r2SCANh run on delta-S3Y2 in #11, r²SCAN-relaxed geometry finished: calculated lowest direct bandgap = 2.45 eV; vs observed: band gap = 2.58 eV (monoclinic)
optB88-vdW run on LiNO3 in #167 finished: calculated lowest direct bandgap = 3.40 eV
HSE06+D3 run on barium gadolinium zinc oxide (BaGd2ZnO5) in #62 finished: calculated lowest direct bandgap = 4.60 eV
DD-r2SCANH with spin-orbit coupling run on tetragonal ClLaO in #129, r²SCAN-relaxed geometry finished: calculated lowest direct bandgap = 6.67 eV
mBJ run on Ba2ZnWO6 in Fm-3m, on the r2SCAN structure finished: calculated lowest direct bandgap = 4.22 eV
RPBE run on Al3O12Sc2Y3 garnet finished: calculated lowest direct bandgap = 4.38 eV; vs observed: band gap = 6.0 eV (garnet, 298 K)
QSGW with the vertex run on Sr-åkermanite (Sr2MgSi2O7) in P-421m, on the r2SCAN structure finished: calculated lowest direct bandgap = 9.29 eV
PBE0 run on perovskite LaO3Rh finished: calculated lowest direct bandgap = 2.91 eV; vs observed: band gap = 1.6 eV
HSE06 with spin-orbit coupling run on iridium selenide (IrSe2) in #62, r²SCAN-relaxed geometry finished: calculated lowest direct bandgap = 0.96 eV
HSE06 run on barium yttrium indium telluride (Ba2YInTe5) in #36, geometry optimized at the r²SCAN+rVV10 level finished: calculated lowest direct bandgap = 1.40 eV; vs observed: band gap = 1.36 eV (powder, diffuse reflectance)
LC-ωPBE run on rubidium silver vanadium sulfide (Rb2AgVS4) in #70, geometry optimized at the r²SCAN+rVV10 level finished: calculated lowest direct bandgap = 7.27 eV
PBEsol run on Ba2ZnV2O8 in P21/c finished: calculated lowest direct bandgap = 3.53 eV
RPBE run on olivine-type LiMgO4P finished: calculated lowest direct bandgap = 5.41 eV
HSE06+D3 run on O3-LiO2V finished: calculated lowest direct bandgap = 2.98 eV
CAM-B3LYP run on B5BaKO9 in #14, r²SCAN-relaxed geometry finished: calculated lowest direct bandgap = 9.86 eV
an optimally tuned hybrid with spin-orbit coupling run on Th2Se5 in Pbcn, on the r2SCAN structure finished: calculated lowest direct bandgap = 1.46 eV
HISS run on Bi4Ge3O12 in I-43d, on the r2SCAN structure finished: calculated lowest direct bandgap = 5.65 eV; vs observed: band gap = 4.1 eV (eulytite, 298 K, approximate value)
B3LYP run on cubic RuSe2, r²SCAN-relaxed geometry finished: calculated lowest direct bandgap = 1.84 eV
HSE06+D3 run on zirconium chloride (ZrCl4) in #13 finished: calculated lowest direct bandgap = 4.87 eV
SCAN run on monoclinic CdO3Si finished: calculated lowest direct bandgap = 3.28 eV; vs observed: band gap = 5.1 eV (powder, 10 K, synchrotron UV-VUV luminescence excitation edge)
r2SCAN+D3 run on orthorhombic PSi in #36 finished: calculated lowest direct bandgap = 1.55 eV; vs observed: band gap = 1.71 eV
r2SCAN0 run on orthorhombic LaInO3 in Pnma finished: calculated lowest direct bandgap = 5.62 eV
OFR2 run on rock-salt MgS in Fm-3m finished: calculated lowest direct bandgap = 4.22 eV
PBE0 run on rock-salt NaF in Fm-3m, on the r2SCAN structure finished: calculated lowest direct bandgap = 9.40 eV; vs observed: band gap = 11.0 eV